Computed values

[SevenNet-l3i5 (machine-learned potential)] Hf3NbN4 in Pm-3m: volume = 11.5 Å³/atom
[DFT-r2SCAN] PdNi in P4/nmm: net moment = 0.50 μB/atom
[PBE+D3(BJ)] ordered W0.5Mo0.5S2 in P-6m2, -1.2% uniaxial strain parallel to [11-20]: static permittivity = 12.2
[PET-MAD-S 1.6 (machine-learned potential)] dhcp gold: volume = 17.8 Å³/atom; vs experiment: Au (Fm-3m): volume = 16.88 Å³/atom (293 K, diffraction)
[MACE-MPA-0 (machine-learned potential)] CsW2P2 in I4/mmm: energy of formation = -0.18 eV/atom
[DFT-PBE] ordered BaZr0.5Ti0.5O3 in I4mm, cell parameters taken from Pb2ZrTiO6 (remark: without LO-TO splitting): top optical phonon = 779 cm-1
[DFT-PBEsol] Mn4HgPb in P-6m2, (10-10) in-plane biaxial strain of -2.4%: calculated band gap = 0.00 eV
[DFT-r2SCAN] GaAlN2 in P3m1: static permittivity = 8.9
[PBE+D3] ordered InGa0.5Al0.5S3 in Cm: mean electron mass = 0.17 m_e
[DFT-PBEsol] ordered SrHf0.5Zr0.5O3 in C2/m: density = 6.601 g/cm³, mean distance to the nearest neighbour = 2.158 Å, lattice constant a = 9.973 Å, lattice constant b = 5.782 Å, lattice constant c = 5.800 Å, β of the conventional cell = 125.5 °
[PET-MAD-S 1.6 (machine-learned potential)] WSiC2 in R3m (remark: without LO-TO splitting): top optical phonon = 789 cm-1
[DFT (LDA)] NiIrCl6 in C2, -4.5% uniaxial strain along [100], other dimensions held: density of states within about 0.2 eV of the Fermi level = 0.514 states/eV per atom, spin polarisation near the Fermi level = 93.15 %, largest spin moment on one atom = 0.752 μB, energy relative to the unstrained cell = 11.68 meV/atom, uniaxial stress, positive in tension = -4.649 GPa